Computed values

Crystal, Space group, Method, Mean atomic volume [Å^3/atom], measured
NiPtAg6Cu8, "Pm, monoclinic", DFT-PBEsol, 13.6, -
Al2BAs3, "P3m1, trigonal", PET-MAD-S 1.6 (machine-learned potential), 19.8, -
CsCNS, "Pnma, orthorhombic", DFT-PBEsol, 25.6, volume 26.31 Å³/atom (diffraction)
ordered InTe0.5Se0.5, "C2/m, monoclinic", rev-vdW-DF2, 29.6, -